Calculated properties

Crystal, Symmetry, measured, Functional, Remark, Highest phonon wavenumber at q = 0 (without LO–TO splitting) [cm-1]
sinoite (disilicon dinitride oxide), -, -, hybrid DFT (HSE06), without LO-TO splitting, 1089
SrLaMnNbO6, No. 7, -, DFT (r2SCAN), without LO-TO splitting, 718
Na2CoGeO4, No. 31, -, r2SCAN+U, without LO-TO splitting, 768
ZnAlSbTe, No. 160, -, HSEsol, without LO-TO splitting, 330
Ruddlesden–Popper Sr3Ti2O7, No. 139, -, PBE0, without LO-TO splitting, 700
Zr2SnO6, No. 162, -, B3LYP, without LO-TO splitting, 694
Ba2Sn3O8, No. 11, -, r2SCAN0, without LO-TO splitting, 848
double perovskite Ba2LuSbO6, -, -, r2SCAN0, without LO-TO splitting, 799
FeVSbO6, No. 102, -, DFT (r2SCAN), without LO-TO splitting, 778
ZrWO4, No. 13, -, r2SCAN+U, without LO-TO splitting, 777
DyAgSe2, No. 19, -, r2SCANh, without LO-TO splitting, 209
monoclinic aluminum niobate, No. 12, -, DFT (r2SCAN), without LO-TO splitting, 935
senarmontite (antimony trioxide), -, "Sb2O3 (Pccn): highest zone-centre phonon = 683.3 cm⁻¹ (powder, Raman)", r2SCANh, without LO-TO splitting, 748
LiTaO2, P63/mmc, -, r2SCANh, without LO-TO splitting, 706
double perovskite Sr2GdRuO6, -, -, DFT (r2SCAN), without LO-TO splitting, 745
ErAgW2O8, No. 12, -, hybrid DFT (HSE06), without LO-TO splitting, 961
AuAlSiO4, R3c, -, DFT (r2SCAN), without LO-TO splitting, 1120
Mg2CdZn2Te5, No. 119, -, r2SCAN+rVV10, without LO-TO splitting, 300
Sc4V2O9, No. 165, -, r2SCAN+U, without LO-TO splitting, 700
KTlBr4, Pnna, -, r2SCANh, without LO-TO splitting, 206
RbLaO2, No. 166, -, r2SCANh, without LO-TO splitting, 424
K2NiF4-type barium orthoplumbate, -, -, B3LYP, without LO-TO splitting, 523
calcium orthovanadate (Ca3V2O8), No. 12, -, hybrid DFT (HSE06), without LO-TO splitting, 958
RaCaF4, No. 36, -, r2SCAN+rVV10, without LO-TO splitting, 430